First-principles data

VGaRu2 (P4/mmm) by HSE06 -> near-Fermi-level density of states (DOS, window half-width ≈ 0.2 eV) 0.192 states/eV per atom, average vF 4.211 10⁵ m/s, G_VRH 140.0 GPa, E_VRH 357.7 GPa, single-crystal elastic constant C11 425.6 GPa, single-crystal elastic constant C12 198.4 GPa
Al3B2P4Sb (R3m) by r2SCAN -> ΔHf -0.15 eV atom⁻¹
aluminum arsenide by PBEsol (remark: without LO-TO splitting) -> maximum zone-center phonon frequency (no LO-TO splitting) 353 1/cm; vs experiment: highest zone-centre phonon = 363 cm⁻¹ (zinc blende, Raman)
BaZrN2O8 (P-3m1) by PBEsol (remark: doubtful) -> hole eff. mass (directional harmonic avg.) 2.353 m_0
D019 yttrium trialuminide by LDA -> near-Fermi-level density of states (DOS, window half-width ≈ 0.2 eV) 0.340 states/eV per atom
W3RhAl4 (Cmmm) by PBEsol -> ΔHf -0.15 eV atom⁻¹
In3AlAs3Sb (Pm) by LDA (remark: without LO-TO splitting) -> maximum zone-center phonon frequency (no LO-TO splitting) 329 1/cm
Sc6CuP2 (P-62m) by LDA (VWN) -> net magnetic moment μ 0.01 μB/atom
iron monoboride (Cmcm), +2.4% biaxial strain in the (001) plane by mBEEF -> near-Fermi-level density of states (DOS, window half-width ≈ 0.2 eV) 0.509 states/eV per atom, average vF 3.545 10⁵ m/s, spin polarization around the Fermi energy -51.79 %, maximum local spin moment 2.033 Bohr magnetons, E_strain 14.10 meV/atom, mean in-plane stress σ∥ (positive = tensile) 11.47 GPa; vs experiment: unstrained FeB (Pnma): ordered moment = 1.1 μB (for Fe, 4 K, magnetisation)
antifluorite magnesium silicide, +2.4% uniaxial strain along [001] by PET-OMAD-S (machine-learned potential) -> E_strain 3.650 meV/atom, axial stress under uniaxial loading (tensile positive) 2.314 GPa
3R-silver indium oxide, -2% uniaxial strain along [11-20] by r2SCAN -> E_strain 2.696 meV/atom, axial stress under uniaxial loading (tensile positive) -2.961 GPa
La2AgAu (Amm2) by r2SCAN -> ΔHf -0.58 eV atom⁻¹
NaCuSe (Cmcm), at 8 GPa by PBEsol (remark: doubtful: two programs disagree under PBEsol) -> lowest optical phonon frequency at Γ (imaginary shown as negative) 46.60 1/cm
Ti2W2GeSi (P4mm) by LAK -> calculated bandgap energy 0.00 eV
MnP-type NiSi (Pnma), +0.75% uniaxial strain along [010] by PBEsol -> room-temperature resistivity 8.4 μΩ cm; vs experiment: unstrained NiSi (Pnma): resistivity = 14 μΩ cm
ordered Sn0.2Ge0.4Si0.4 (R3m) by PET-OMAD-S (machine-learned potential) -> volume per atom 23.8 Å3/atom
CuGeF6 (P-1), -1.5% biaxial strain in the (001) plane by PBEsol+SOC -> net magnetic moment μ 0.12 μB/atom
SrNi2P2 (I4/mmm) by PBEsol+DMFT -> highest long-lived on-site d-electron moment in the paramagnetic (PM) phase 0.058 Bohr magnetons, largest unscreened (instantaneous) d-shell local moment 1.000 Bohr magnetons, QP mass enhancement 1.191
GaAl2P3 (I-4m2) by r2SCAN -> volume per atom 20.4 Å3/atom
BiTeF (P3m1), +1.6% uniaxial strain along [11-20], other dimensions held by HSE06+D3 (remark: doubtful: a control may not isolate what it is meant to, or may not be quite as described) -> calculated bandgap energy 1.65 eV
Mg2ScPd2 (C2/m), +1.6% uniaxial strain along [001] by PBEsol -> distance from Mg to its farthest first-shell neighbor 3.450 Å, mean transverse strain ε_trans -0.802 %
aluminum tantalate (I41/a) by PBEsol -> calculated bandgap energy 3.60 eV
In2Al4P5Bi (P3m1) by PBEsol -> volume per atom 23.7 Å3/atom
KLiSe (P4/nmm) by HSE06@PBE -> calculated bandgap energy 3.60 eV
Ta5Mo3 (P4/mmm) by optB86b-vdW -> volume per atom 16.9 Å3/atom
tungsten(VI) oxide (Pbcm), -0.75% uniaxial strain along [100] by HSE06 -> unit cell dimension a 3.872 Å, b-axis lattice constant 7.696 Å, unit-cell edge length c 7.428 Å, crystallographic density Dx 6.958 g/cm3, average nearest-neighbor distance 1.788 Å, minimum first-shell coordination distance d_min of O 1.752 Å; vs experiment: unstrained WO3 (P21/c): density = 7.27 g/cm³ (X-ray density)
Ca2HfZrN4 (P2/m) by HSE06 -> crystallographic density Dx 6.439 g/cm3, average nearest-neighbor distance 2.300 Å, unit cell dimension a 5.697 Å, b-axis lattice constant 3.289 Å, unit-cell edge length c 5.901 Å, angle β between the conventional lattice vectors a and c 108.8 °
ScAgSe2 (P-421m) by PBEsol (remark: doubtful) -> static relative permittivity 26.5
CaCl2-type germania, at 4.5 GPa by PBEsol -> volume per atom 9.2 Å3/atom; vs experiment: GeO2 (P42/mnm) at ambient pressure: volume = 9.26 Å³/atom (diffraction)
RuSn2 (I4/mcm), -1.6% biaxial strain in the (100) plane by PBEsol+DMFT -> highest long-lived on-site d-electron moment in the paramagnetic (PM) phase 0.140 Bohr magnetons, largest unscreened (instantaneous) d-shell local moment 1.452 Bohr magnetons, QP mass enhancement 1.146
Nb2Mo2CN2 (Imm2) by r²SCAN+SOC -> volume per atom 11.5 Å3/atom
CdHgZn2Se4 (Cm) by Stillinger-Weber (force field) (remark: without LO-TO splitting) -> maximum zone-center phonon frequency (no LO-TO splitting) 315 1/cm